## Au₂RbPSe₄ (I222, No. 23)
HSE06 results
remark: without LO-TO splitting
highest Γ-point phonon frequency: 439 1/cm

## Sc3S2 (R-3m), +6.75% shear strain between [11-20] and [0001]
PBEsol results
remark: without LO-TO splitting
highest Γ-point phonon frequency: 371 1/cm

## GeSi₅C₆ (P4̄m2, No. 115)
r2SCAN results
remark: without LO-TO splitting
highest Γ-point phonon frequency: 944 1/cm

## Al₄Sb₃Se (Pmm2, No. 25)
PBEsol results
remark: without LO-TO splitting
highest Γ-point phonon frequency: 301 1/cm

## ordered Ca₂Si₀.₅Ge₀.₅ (R3̄m, No. 166)
PET-OMAD-S (machine-learned potential) results
remark: without LO-TO splitting
highest Γ-point phonon frequency: 225 1/cm

## Ga₃AlIn₂N₆ (P1, No. 1)
r2SCAN results
remark: without LO-TO splitting
highest Γ-point phonon frequency: 698 1/cm

## V2InN (R-3m)
MACE-MPA-0 (machine-learned potential) results
remark: without LO-TO splitting
highest Γ-point phonon frequency: 399 1/cm

## Cu₄ScMg (F4̄3m, No. 216), -1% uniaxial strain along [111]
r2SCAN results
remark: without LO-TO splitting
highest Γ-point phonon frequency: 304 1/cm

## ZnTe (F4̄3m, No. 216), +4.5% shear strain between [001] and [110]
PBEsol results
remark: without LO-TO splitting
highest Γ-point phonon frequency: 189 1/cm
measured: unstrained ZnTe (F-43m): highest zone-centre phonon = 176.8 cm⁻¹ (inelastic neutron scattering at room temperature)

## CdBaOSe (P6₃mc, No. 186)
PBEsol results
remark: without LO-TO splitting
highest Γ-point phonon frequency: 500 1/cm

## AsFCl₂ (Cm, No. 8), at 3 GPa
r2SCAN+D3(BJ) results
remark: without LO-TO splitting
highest Γ-point phonon frequency: 554 1/cm

## Al₄HgAs₄S (R3m, No. 160)
r2SCAN results
remark: without LO-TO splitting
highest Γ-point phonon frequency: 464 1/cm

## ordered In₂S₀.₅Se₁.₅Te (R3m, No. 160)
r2SCAN+D3(BJ) results
remark: without LO-TO splitting
highest Γ-point phonon frequency: 247 1/cm

## PtCsO₆I (P312, No. 149)
r2SCAN results
remark: without LO-TO splitting
highest Γ-point phonon frequency: 662 1/cm

## Ga₄NP₂As (Cm, No. 8), +1.2% biaxial strain in the (001) plane
GFN1-xTB (tight binding) results
remark: without LO-TO splitting
highest Γ-point phonon frequency: 375 1/cm

## MgB₂SiO₆ (R3̄, No. 148)
PBEsol results
remark: without LO-TO splitting
highest Γ-point phonon frequency: 1246 1/cm

## Mn2PtGe (P4/mmm), -3.6% uniaxial strain along [100], other dimensions held
HSE06 results
remark: without LO-TO splitting
highest Γ-point phonon frequency: 256 1/cm

## MgO₂ (Pa3̄, No. 205), -0.5% biaxial strain in the (001) plane
PBEsol results
remark: without LO-TO splitting
highest Γ-point phonon frequency: 910 1/cm

## KNa2P (Fm-3m)
LDA results
remark: without LO-TO splitting
highest Γ-point phonon frequency: 175 1/cm

## Pt2InSn (P4/mmm)
PBEsol results
remark: without LO-TO splitting
highest Γ-point phonon frequency: 159 1/cm

## Pd₄NiCoFe₂P₄ (I4̄2m, No. 121), +6.75% shear strain between [100] and [001]
MACE-MPA-0 (machine-learned potential) results
remark: without LO-TO splitting
highest Γ-point phonon frequency: 394 1/cm

## Fe6PbSi (P4/mmm)
PBEsol results
remark: without LO-TO splitting
highest Γ-point phonon frequency: 338 1/cm

## 1T-VSe2 (P-3m1), -1% uniaxial strain along [0001]
HSE06+D3(BJ) results
remark: without LO-TO splitting
highest Γ-point phonon frequency: 353 1/cm

## MgCaRb₂As₂ (P4̄m2, No. 115)
r2SCAN results
remark: without LO-TO splitting
highest Γ-point phonon frequency: 251 1/cm

## InGa5Bi6 (P3m1), -3% biaxial strain in the (0001) plane
PET-OMAD-S (machine-learned potential) results
remark: without LO-TO splitting
highest Γ-point phonon frequency: 181 1/cm

## ZrLi₂KCsSe₄ (P2, No. 3), -1% uniaxial strain along [100]
r2SCAN results
remark: without LO-TO splitting
highest Γ-point phonon frequency: 408 1/cm

## ZrAgPO₅ (C2/c, No. 15)
SevenNet-l3i5 (machine-learned potential) results
remark: without LO-TO splitting
highest Γ-point phonon frequency: 1022 1/cm

## GaAu₂Y₃ (P4/mmm, No. 123)
PET-MAD-S 1.6 (machine-learned potential) results
remark: without LO-TO splitting
highest Γ-point phonon frequency: 164 1/cm

## Ru₂YP₂ (I4/mmm, No. 139)
PET-OMat-S (machine-learned potential) results
remark: without LO-TO splitting
highest Γ-point phonon frequency: 410 1/cm

## NaScSSe (R3m, No. 160)
GAM results
remark: without LO-TO splitting
highest Γ-point phonon frequency: 305 1/cm

## CoBr₃ (C2/m, No. 12)
r2SCAN+rVV10 results
remark: without LO-TO splitting
highest Γ-point phonon frequency: 303 1/cm

## anatase-type ZrO₂, +1.2% biaxial strain in the (110) plane
PBEsol results
remark: without LO-TO splitting
highest Γ-point phonon frequency: 617 1/cm
measured: unstrained ZrO2 (monoclinic, P21/c): highest zone-centre phonon = 757 cm⁻¹ (highest Raman-active mode, Raman spectroscopy)